Simulation summary

1. CrMo<sub>2</sub>NbN<sub>2</sub> (P4mm), (001) biaxial strain, ε = +2%: DFT-PBEsol average DOS within approximately ±0.2 eV of the Fermi level 0.422 states/eV per atom, spin polarization near the Fermi level 6.47 %, max. atomic spin moment m<sub>s</sub> 2.156 μB, E<sub>MCA</sub> (positive: easy axis, negative: easy plane) 0.041 meV per atom, magnetocrystalline anisotropy energy density (positive for an easy axis) 0.548 MJ/m³, atomic orbital magnetic moment (most magnetic element) -0.045 μB
2. Zn<sub>3</sub>Be<sub>2</sub>Se<sub>5</sub> (R3m): r2SCAN+D4 average electron effective mass 0.18 m_e
3. Y2Cu4Sb5 (I4/mmm): DFT (r2SCAN) average DOS within approximately ±0.4 eV of the Fermi level 0.288 states/eV per atom
4. AlCr<sub>2</sub>VB<sub>4</sub> (Pmmm): DFT-PBEsol θ<sub>D</sub>^el 995.8 K
5. SnRh<sub>2</sub>Np<sub>2</sub> (P4/mbm): DFT-PBEsol compression modulus 138 GPa
6. Pt<sub>2</sub>MnZr (I-4m2), up-up-down spin configuration: DFT (LDA) calculated E<sub>g</sub> 0.0 eV
7. C<sub>4</sub>Br<sub>6</sub> (R-3m), pressure: 4.5 GPa: rVV10 directionally averaged hole effective mass (harmonic mean) 0.849 m_e
8. Ti<sub>3</sub>La<sub>4</sub>O<sub>12</sub> (R-3), (0001) biaxial strain, ε = -0.8%: DFT (r2SCAN) calculated E<sub>g</sub> 3.5 eV; vs expt.: unstrained Ti3La4O12 (R-3): band gap 3.95 eV (powder, diffuse reflectance onset)
9. ordered Bi<sub>2</sub>Se<sub>1.5</sub>Te<sub>1.5</sub> (R-3m): HSE06+D3(BJ) calculated E<sub>g</sub> (direct) 0.747 eV
10. NiPt<sub>2</sub>Si (Fmmm): DFT-PBEsol (remark: doubtful: the average over energy may be far from the value at the Fermi level itself, and can even change the other way) average DOS within approximately ±0.2 eV of the Fermi level 0.379 states/eV per atom
11. SnS2, sheet, -2.4% biaxial strain in its plane: DFT (LDA) VBM depth below vacuum 6.6 eV
12. BiTiCa<sub>2</sub>O<sub>6</sub> (R3): DFT (r2SCAN) average DOS within approximately ±0.2 eV of the Fermi level 0.320 states/eV per atom